{"compound": "Ta4FeGa", "space_group": "P4/mcc, #124", "method": "r²SCAN", "density [g/cm³]": 14.38, "energy above competing phases [meV/atom]": 23, "cohesive energy [eV/atom]": 6.68, "states at Fermi level [per eV per atom]": 0.62}
{"compound": "Ag2HgGeTe3S", "space_group": "Cm", "method": "r2SCANh", "theoretical band gap [eV]": 0.76}
{"compound": "Hf3GeO8", "space_group": "P-43m", "method": "DD-r2SCANH with spin-orbit coupling", "excess of the least direct gap over the band gap by DD-r2SCANH [eV]": 0.03}
{"compound": "NbPtGe", "space_group": "Pnma, #62", "method": "r²SCAN", "width of the hyperbolic range of photon energy [eV]": 0.00, "chroma C*": 2, "lightness L*": 77, "redness a*": 0.00, "yellowness b*": 2, "least plasma energy over polarisations [eV]": 2.62}
{"compound": "Sc6CoSb2", "space_group": "P-62m, #189", "method": "r2SCAN+rVV10", "volume [Å³ per atom]": 21.7}
{"compound": "Ni2Sb3", "space_group": "P63/mmc, #194", "system": "(0001) slab, NM calculation", "method": "r²SCAN", "surface energy [J/m²]": 0.31}
{"compound": "Ca3MoO6", "space_group": "R-3, #148", "method": "r2SCAN with independent particles and G0W0's gap", "Abbe number": 24.1, "spread of the onset of absorption between polarisations [eV]": 0.00, "electronic permittivity by independent particles": 3.99, "limiting solar efficiency of a film 500 nm thick [%]": 0.0, "absorption coefficient at 589 nm [per μm]": 0.00}
{"compound": "Y6NiSi2S14", "space_group": "P3", "method": "r²SCAN", "remark": "the magnetic order is undecided", "largest atomic moment [μB]": 1.42, "magnetisation [T]": 0.05, "lead of parallel spins over the best other order [meV per magnetic atom]": -1}
{"compound": "FeAs2O6", "space_group": "P-31m, #162", "method": "r2SCAN+U", "density [g/cm³]": 5.47, "energy above competing phases [meV/atom]": -22}
{"compound": "NdFe5Ga7", "space_group": "Imm2, #44", "method": "r²SCAN", "density [g/cm³]": 7.79, "energy above competing phases [meV/atom]": 25, "states at Fermi level [per eV per atom]": 0.45}
{"compound": "Ba3Tm4O9", "space_group": "R3, #146", "method": "DD-r2SCANH", "remark": "4f levels left out", "excess of the least direct gap over the band gap by DD-r2SCANH [eV]": 0.00}
{"compound": "Ti4Al2CO", "space_group": "P-3m1, #164", "system": "spin-orbit: if heavy", "method": "linear response in r2SCAN", "electron-phonon coupling λ": 0.36}
{"compound": "ZnTe", "method": "r2SCANh", "volume [Å³ per atom]": 28.6, "measured": "volume 28.08 Å³/atom (diffraction)"}
{"compound": "Ca5Al2Bi6", "space_group": "Pbam, #55", "system": "(130) slab", "method": "r²SCAN", "work function [eV]": 4.10}
{"compound": "2H-CuScO2", "space_group": "P63/mmc, #194", "method": "HSEsol", "magnetic moment [μB per atom]": 0.00}
{"compound": "ZnAlPS", "space_group": "R3m", "system": "no spin", "method": "r²SCAN", "density [g/cm³]": 3.21, "cohesive energy [eV/atom]": 3.71}